Calculated properties

Within r2SCAN meta-GGA, Cs2Ca2H2ClF3 (Fmmm) is found to have an elastic Debye temperature θD of 310.4 K.
Within HSE06 hybrid DFT, Li substituting for Au in Mn2AuC (R-3m) (25% Li) is found to have a density of states within about 0.4 eV of the Fermi energy of 0.289 states/eV per atom, a spin polarisation in the vicinity of the Fermi level of -5.22 %, a total spin moment ms of the cell of 27.04 Bohr magnetons and a largest on-site spin moment of 3.537 Bohr magnetons.
Within optPBE-vdW, a neutral V-on-Fe antisite in Ta2VFe3 (R-3m) (24-atom cell) is found to have a density of states within about 0.4 eV of the Fermi energy of 1.245 states/eV per atom, a spin polarisation in the vicinity of the Fermi level of -7.50 %, a total spin moment ms of the cell of 11.25 Bohr magnetons and a largest on-site spin moment of 1.172 Bohr magnetons.
Within r2SCAN+D3(BJ), niobium titanium selenide (Nb2TiSe6) (C2/m) is found to have a volume per atom of 21.8 A^3/atom.
A two-dimensional structure of GeP (R-3m) (N = 4 layers) was studied in r2SCAN meta-GGA, where its electron affinity (EA) equals 4.79 eV.
Within DFT-LDA, Al_Cu (q = 0) (next to 3 Al and 9 Cu) in Ag3Cu2Al3 intermetallic (P3m1) (32-atom supercell, elemental reference states) (remark: doubtful: it includes the strain energy of another functional's geometry) is found to have an E_f of -0.49 eV.
P_N (3-fold site) in hexagonal W2N3 (on 1 of 24 sublattice sites) was studied in DFT-LDA (remark: doubtful: it includes the strain energy of another functional's geometry), where its ΔE_sub equals -0.14 eV.
Within MS-B86bl, the (010) surface of Sc4STe5 (C2/m) (7.8 Å film) is found to have an ionization potential (IP) of 4.66 eV.
Zr8OsRu intermetallic (P-1) was studied in r2SCAN meta-GGA, where its volume per atom equals 20.8 A^3/atom.
Ir_Ti in 1T-TiS2 (on 1 of 9 sublattice sites) was studied in r2SCAN+D3(BJ), where its cell length a equals 3.368 Å, its ⟨dNN⟩ (dopant site, 6-fold coordination) equals 2.409 Å and its relative variation of the volume per atom equals -1.445 %.
The (100) surface of BaGaAl (P4/nmm) (8.9 Å film) was studied in PBEsol+D3(BJ) (remark: doubtful: it includes the strain energy of another functional's geometry), where its specific surface energy equals 1.07 J m⁻².
sigma-Ni2P2O7(010) surface (9.8 Å thick film) was studied in r2SCAN meta-GGA (remark: not the ground state), where its electron affinity (EA) equals 5.02 eV.
BaPdP (P213) was studied in OFR2, where its density of states within about 0.4 eV of the Fermi energy equals 0.437 states/eV per atom.
Within GGA-PBEsol, Al2BNAsP (Cm) is found to have a volume per atom of 14.5 A^3/atom.
Ca2PbI6 (P-31m) was studied in r2SCAN+D3(BJ), where its volume per atom equals 41.4 A^3/atom.
A (0001) slab of magnesium vanadium oxide (Mg3V2O8) (R-3m) (9.1 Å thick film) was studied in HSE06 hybrid DFT, where its mean NN distance equals 1.729 Å, its film thickness t from the outermost nuclear positions equals 6.941 Å and its minimum nearest-neighbour distance equals 1.661 Å.
Within EAM (force field), a (100) slab of Fe4Pt4Ni intermetallic (I4/mmm) (12.1 Å thick film) is found to have a specific surface energy of 2.94 J m⁻².
V_N (q = 0) (next to 4 Ga) in indium gallium nitride (InGaN2) (P-4m2) (32-atom host supercell) was studied in HSE06 hybrid DFT, where its computed max. energy gap near EF equals 1.289 eV and its computed energy of the lowest unoccupied state relative to the highest occupied state equals 0.000 eV. When In0.5Ga0.5N (alloy, wurtzite, P63mc) is measured, the band gap is 1.75 eV (film, 295 K, optical absorption).
Within r2SCAN meta-GGA, a film, in (110) orientation, of PtZnIn intermetallic (~11 Å thick, outermost In replaced by Al) (remark: doubtful: the k-mesh, or the interpolation on it, may be too coarse) is found to have a work function Φ of 4.39 eV.
A (110) slab of magnesium copper phosphide (MgCuP) (F-43m) (8.2 Å thick film) was studied in HSE06 hybrid DFT, where its mean NN distance equals 2.439 Å, its film thickness t from the outermost nuclear positions equals 6.261 Å and its minimum nearest-neighbour distance equals 2.355 Å.
Ga3AlAs3Sb(11-20) surface (R3m) (6.1 Å thick film) was studied in r2SCAN meta-GGA, where its computed minimum vertical band gap equals 0.585 eV.
yttrium silver silicide (YAg2Si2) (I4/mmm) was studied in DFT-LDA, where its density of states within about 0.4 eV of the Fermi energy equals 0.244 states/eV per atom.
A (100) slab of Sr2PtZn intermetallic (P21/m) (17.3 Å thick film) was studied in r2SCAN meta-GGA, where its specific surface energy equals 0.57 J m⁻².
bismuth aluminum oxide (BiAlO3) (Pcca) was studied in r2SCAN meta-GGA, where its volume per atom equals 13.3 A^3/atom.
V_Zr (q = 0) in HfZrSe3Te (P-3m1) (36-atom host supercell) was studied in rev-vdW-DF2, where its density of states within about 0.4 eV of the Fermi energy equals 0.193 states/eV per atom.
Within r2SCAN meta-GGA, HoPtSi (Pnma) is found to have a density of states within about 0.4 eV of the Fermi energy of 0.770 states/eV per atom, a spin polarisation in the vicinity of the Fermi level of -50.13 % and a largest on-site spin moment of 3.820 Bohr magnetons.
Sc3Ti3Zn7 intermetallic (R3m) was studied in r2SCAN meta-GGA (remark: doubtful), where its heat of formation equals -0.24 eV/atom.
tantalum phosphide (TaP) (I41md) was studied in r2SCAN meta-GGA (remark: doubtful: the k-mesh, or the interpolation on it, may be too coarse), where its c lattice constant equals 11.44 Å. In experiments on TaP (I41md), a = 3.319, c = 11.341 Å (NbAs type).
Within PET-OMat-S (machine-learned potential), P_Al (q = 0) (next to 4 P) in Ga2Al2P3As (P3m1) (32-atom supercell, elemental reference states) is found to have an E_f of 2.71 eV.
Within GGA-PBEsol, V_Ni (q = 0) in scandium nickel phosphide (ScNi2P2) (I4/mmm) (25-atom host supercell) is found to have a density of states within about 0.4 eV of the Fermi energy of 0.356 states/eV per atom.
Within SOGGA, Hf_Ba in barium lanthanum tantalum oxide (Ba2LaTaO6) (R-3) (on 1 of 8 sublattice sites) is found to have a ΔE_sub of 3.11 eV.
Within HSE06 hybrid DFT, Hf2Rh6C (Fm-3m) (remark: doubtful: it includes the strain energy of another functional's geometry) is found to have a heat of formation of -0.92 eV/atom.